Simulation summary

* UGeSe in I4/mmm, tetragonal, uniaxially strained by +1.5% along [001]: LDA magnetic moment 0.6 μB per atom
* YTaN2O in Fmmm: HSE06 computed E_g (direct) 1.816 eV; vs measured: YTaN2O (alloy, Pnma): band gap 2.1 eV (diffuse reflectance)
* Nb₂TaSi₃Ge₃ in C2, monoclinic: HSE06 computed E_g 0.0 eV
* In₂Ge in Fm3̄m, cubic: PET-OMat-S (machine-learned potential) (remark: without LO-TO splitting) top zone-centre optical mode 98 1/cm
* GaAgTe₂ in I4̄2d, tetragonal, biaxial ε_∥ = +0.5%, (001) plane: r2SCAN0 computed E_g (direct) 2.001 eV; vs measured: unstrained GaAgTe2 (chalcopyrite, I-42d): band gap 1.32 eV (300 K)
* GeSc2S4 in Cmme: PET-OMAD-S (machine-learned potential) V/N 20 Å3/atom
* CuCsGeF₆ in P312, trigonal: PBE0 computed E_g 3.9 eV
* ordered CaAl₁.₅Ga₀.₅Se₄ in Pm, monoclinic: GGA-PBEsol electron effective mass m* 0.53 m₀
* ordered MnSe₀.₂Te₀.₈ in I4̄m2, tetragonal: GGA-PBEsol (remark: not the ground state) polycrystalline transverse sound velocity 1.427 km s⁻¹, Debye temperature Θ_D from the average sound velocity 156.0 K
* Cd₂AgMgTe₄ in Ama2, orthorhombic, same cell size and shape as MgAgZn₂Te₄: HSE06 near-Fermi-level density of states (DOS, window half-width ≈ 0.4 eV) 0.360 states/eV per atom
* ordered ScBiTe₀.₅Se₀.₅ in P4mm, tetragonal, biaxial ε_∥ = +1%, (100) plane: r²SCAN V/N 27 Å3/atom
* CoAgCs₂Cl₆ in P3̄m1, trigonal, same cell size and shape as Rb₂AgCoCl₆: GGA-PBEsol average distance from each atom to its closest neighbor 2.529 angstrom, average distance from the Cs site to its 9 nearest neighbors 3.468 angstrom
* O1-NiO2 in P-3m1, +2.25% shear strain between [11-20] and [1-100]: rev-vdW-DF2 strain energy per atom 2.002 meV per atom, shear stress 2.897 GPa
* Zn4P6N12S in I-43m, -1.5% uniaxial strain along [111]: HSE06 computed E_g 5.9 eV
* GaTi₂C in R3m, rhombohedral, uniaxially strained by -1% along [11̄00]: LDA near-Fermi-level density of states (DOS, window half-width ≈ 0.2 eV) 0.337 states/eV per atom, average v_F 4.245 10⁵ m/s
* Co₂B in I4/mcm, tetragonal, external pressure of 7.5 GPa: r²SCAN cell parameter a 4.884 angstrom, lattice parameter c 4.214 angstrom, density 8.504 g cm⁻³, average distance from each atom to its closest neighbor 2.100 angstrom, d_min(Co–first shell) 2.100 angstrom, longest Co–neighbour distance in the first coordination sphere 2.672 angstrom; vs measured: Co2B (C16 (CuAl2 type), I4/mcm) at ambient pressure: a = 5.012, c = 4.22 Å; Co2B (I4/mcm) at ambient pressure: density 8100 kg/m³
* MgPbP2 in I-42d, +2.4% uniaxial strain along [001], other dimensions held: GLLB-SC computed E_g (direct) 1.126 eV
* ordered Hg₀.₂Mg₀.₈Se₀.₄Te₀.₆ in R3m, rhombohedral, ε = +1.6% along [112̄0], all other strain components zero: MACE-MPA-0+D3(BJ) (machine-learned potential) strain energy per atom 1.620 meV per atom, σ (uniaxial, tension positive) 1.042 GPa
* C₁₂H₁₂N₂Te₂ in P1̄, triclinic, external pressure of 1 GPa: HSE06+D3 V/N 11 Å3/atom; vs measured: C12H12N2Te2 (P-1) at ambient pressure: volume 11.63 Å³/atom (93 K, diffraction)
* SnGe4Si7 in P3m1, +3% biaxial strain in the (0001) plane, other dimensions held: r²SCAN strain energy per atom 23.34 meV per atom, avg. in-plane stress (+ = tension) 5.419 GPa
* IF5 in Cmc21: OFR2 (remark: doubtful) electron effective mass m* 1.39 m₀
* SrVAsO6 in P312: r2SCAN+rVV10 (remark: doubtful: it includes the strain energy of another functional's geometry) formation energy -2.4 eV per atom
* Ir8Ni3 in C2/m, +0.75% uniaxial strain along [001]: PET-OMat-S (machine-learned potential) strain energy per atom 0.715 meV per atom, σ (uniaxial, tension positive) 2.228 GPa
* Pd₂Nb in Immm, orthorhombic: GGA-PBEsol polycrystalline transverse sound velocity 2.821 km s⁻¹, Debye temperature Θ_D from the average sound velocity 379.6 K